Calculated properties

Crystal  Symmetry  Case  Method  Result  observed
MgZnO2  R-3m  under uniaxial strain of +4.5% in the [0001] direction, other dimensions fixed  PBE0@PBE  calculated minimum direct energy gap 4.739 eV  MgZnO2 (alloy, P63mc): band gap = 4.5 eV (film)
ErNbO4  I-4m2  -  DFT-PBEsol  calculated E_gap 0.00 eV  -
PbGeC2  P-4m2  -  PET-OMAD-S (machine-learned potential)  formation energy per atom 1.02 eV/atom  -
Sc2GaAlO6  Cm  -  r2SCAN+rVV10  electron effective mass m* 0.53 m_0  -
CsRbMg2F6  P-6m2  -  DFT (LDA)  cell volume per atom 15.9 Å3/atom  -
TiO2  P6222  -  DFT-PBE  calculated minimum direct energy gap 3.473 eV  TiO2 (anatase, I41/amd): smallest direct gap = 3.5 eV
K4ZnP2  R-3m  +4.5% biaxial strain in the (0001) plane  DFT-PBEsol  cell volume per atom 35.8 Å3/atom  unstrained K4ZnP2 (R-3m): volume = 34.53 Å³/atom (diffraction)
C-type La2O3  -  -  DFT-r2SCAN  formation energy per atom -3.76 eV/atom  La2O3 (A-type hexagonal, P-3m1): formation enthalpy = -3.7181 eV/atom
GaAlN2  Pna21  -  DFT-PBEsol  cell volume per atom 10.9 Å3/atom  -
Ta2NbVO10  Pm  -  DFT-PBE  lattice parameter along the a axis 3.957 angstrom; b-axis length 3.805 angstrom; c-axis length 12.79 angstrom; crystal density 5.742 g/cm³; mean nearest-neighbour (NN) spacing 1.844 angstrom; β (conventional cell) 90.04 degrees  -
TiMoH  Cm  -3% uniaxial strain parallel to [001]  DFT-PBE  N(E) within ~0.2 eV of EF 0.709 states/eV per atom; average electron speed at the Fermi level 3.595 10⁵ m/s  -
Cr2AlNbSe6  R3  under biaxial strain of +1.5% in the (0001) plane, other dimensions fixed  DFT-PBE  N(E) within ~0.2 eV of EF 0.328 states/eV per atom; spin polarisation in the vicinity of the Fermi level -52.80 %; largest atomic spin magnetic moment 3.145 Bohr magnetons  -